First-principles data

Ba2AuO2I (R-3m) was studied in LDA, where its bulk modulus equals 51 GPa. gallium(III) antimonide (GaSb) (Pa-3) ((111) plane strained biaxially by +1.6%) was studied in WC, where its theoretical band gap equals 0.00 eV. Experiment gives unstrained GaSb (zinc blende, F-43m) a band gap of 0.73 eV (300 K, direct). MgPbZn2Se2S2 (Cm) was studied in PET-OMat-S+D3(BJ) (machine-learned potential), where its volume equals 22.7 Å³/atom. Within PBEsol, BaSrGeAs2 (P2_1) ((001) plane strained biaxially by +1.5%) is found to have a hole mass (harmonic mean over directions) of 0.684 m_e, an energy relative to the unstrained cell of 3.215 meV/atom and a mean in-plane stress, positive in tension of 1.216 GPa. Within r2SCAN, In3PAs2 (Imm2) (-1.6% biaxial strain in the (001) plane) is found to have a lattice constant a of 4.205 Å, a lattice constant b of 12.61 Å, a lattice constant c of 6.140 Å, a density of 5.359 g/cm³, a mean distance to the nearest neighbour of 2.576 Å and a shortest distance from P to its first shell of neighbours of 2.549 Å. CsIrS2 (P63/mmc) was studied in WC, where its hole mass (harmonic mean over directions) equals 0.816 m_e. UIn (P4/mmm) was studied in PBEsol (remark: doubtful), where its net moment equals 0.86 μB/atom. indium monobismuthide (InBi) (P4/nmm) ((100) plane strained biaxially by -3.6%) was studied in LDA, where its density of states within about 0.2 eV of the Fermi level equals 0.291 states/eV per atom. Within HSE06, Sn4N5 (C2/m) is found to have a theoretical band gap of 0.00 eV. Within MACE-MPA-0 (machine-learned potential), WV2CrN4 (Cmmm) is found to have a lowest optical phonon at the zone centre (negative if imaginary) of -148.1 cm⁻¹. B6Sb (R-3m) was studied in PBEsol, where its elastic Debye temperature equals 848.9 K. Ba2MnMoO6 (Fm-3m) (under 10 GPa pressure) was studied in r2SCAN-L, where its density of states within about 0.2 eV of the Fermi level equals 0.316 states/eV per atom, its spin polarisation near the Fermi level equals 14.81 % and its largest spin moment on one atom equals 4.045 μB. When Ba2MnMoO6 (cubic rock-salt-ordered double perovskite, Fm-3m) at ambient pressure is measured, the ordered moment is 4.04 μB (powder, for Mn, neutron diffraction).